We ran AM05 on Ca2CN2H2 [P-3m1] (constrained to the Sr2CN2H2 lattice) and found that its electron band mass is 0.82 mₑ.

When Mo3PbO8 [Immm] is calculated with DFT-PBEsol, the density of states within about 0.4 eV of the Fermi energy is 0.509 states/eV per atom, the degree of spin polarisation around EF is 9.56 % and the largest single-site spin moment (m_max) is 0.780 μ_B.

When NaLi2AcBi2 [P-3m1] is calculated with hybrid DFT (HSE06) (remark: doubtful: it includes the strain energy of another functional's geometry), the E_f is -0.85 eV per atom.

When Zn2CrO4 [C2/c] (on the lattice of Zn2WO4) is calculated with DFT (r2SCAN), the direction-averaged hole mass mh (harmonic mean) is 2.989 mₑ and the largest single-site spin moment (m_max) is 1.840 μ_B.

When CoRu2Sb [Fm-3m] is calculated with DFT-PBEsol, the bulk elastic modulus is 235 GPa.

When 21H-SiC (under biaxial strain of -1% in the (0001) plane) is calculated with SevenNet-0 (machine-learned potential), the atomic volume is 10.3 Å3/atom. In the lab, unstrained SiC (27-layer polytype, R3m) shows a volume of 10.34 Å³/atom (diffraction).

We ran DFT (r2SCAN) on AlTaN2O [P4mm] (P = 10 GPa) and found that its bulk elastic modulus is 133 GPa.

When Co2AgNi5 [P2] (under biaxial strain of +0.75% in the (001) plane) is calculated with DFT (r2SCAN), the atomic volume is 11.6 Å3/atom.